Computed values

formula	symmetry	case	functional	remark	result	lab value
eta-Cu2In	-	-	DFT (PBE)	-	density of states within about 0.2 eV of the Fermi level 0.180 states/eV per atom	-
TiAl3-type NbGa3	-	15 GPa	MACE-MPA-0 (machine-learned potential)	-	volume 14 Å³/atom	NbGa3 (I4/mmm) at ambient pressure: volume = 15.69 Å³/atom (diffraction)
cubic NiGeAs	F-43m, No. 216	-	DFT (r2SCAN)	-	formation energy -0.1 eV/atom	-
GeSb2Te4	-	sheet	DFT (PBEsol)	-	lattice constant a 4.191 Å; mean distance to the nearest neighbour 2.951 Å; height between the outermost atoms 10.93 Å	-
trigonal BaMn2SbBi	P3m1, No. 156	at the lattice parameters of CaMn2SbBi	DFT (r2SCAN)	-	density of states within about 0.2 eV of the Fermi level 0.240 states/eV per atom; largest spin moment on one atom 3.815 μB	-
MgAgCrF6	P321	-	PBE+U	-	lattice constant a 9.241 Å; lattice constant c 4.682 Å	-
HfSiO4	C2	at 3 GPa	DFT (LDA)	doubtful	hole mass (harmonic mean over directions) 2.982 m_e	-
1T-titanium(IV) selenide	-	-	DFT (LDA)	-	volume 20 Å³/atom	volume = 21.60 Å³/atom (diffraction)
HfSSe	-	sheet, +1% biaxial strain in its plane	WC	doubtful	ionization energy 5.7 eV	-
orthorhombic Ca3AsSb	Pmm2, No. 25	+1% (001) biaxial strain	RPBE	doubtful	hole mass (harmonic mean over directions) 0.756 m_e	-
rhombohedral barium titanium oxide	-	3 GPa	HSE03	-	calculated smallest direct gap 4.028 eV	BaTiO3 (tetragonal, P4mm) at ambient pressure: smallest direct gap = 3.05 eV (single crystal, 298 K, from k^2 extrapolation, optical absorption edge)
tetragonal intermetallic MnFe	P4/mmm, No. 123	at the lattice parameters of MnGa	DFT (PBE)	-	mean distance to the nearest neighbour 2.650 Å; mean distance from the Fe site to its 12 nearest neighbours 2.669 Å	-
orthorhombic gallium aluminum phosphide (GaAl2P3)	Cmc2_1, No. 36	Cmc21 ordering, 33% unlike pairs	MACE-MPA-0 (machine-learned potential)	-	energy relative to the Cm order 0.662 meV/atom	-
3R-molybdenum(IV) sulfide	-	+0.75% (0001) biaxial strain	PBE+D3(BJ)	-	strain normal to the (0001) plane -0.399 %	-
SnGeSiO6	P2	-	DFT (PBE)	doubtful	hole mass (harmonic mean over directions) 2.828 m_e	-
TiS2	P-3m1	+2% biaxial strain in the (0001) plane	DFT (LDA)	without LO-TO splitting	highest zone-center phonon frequency 375 cm-1	-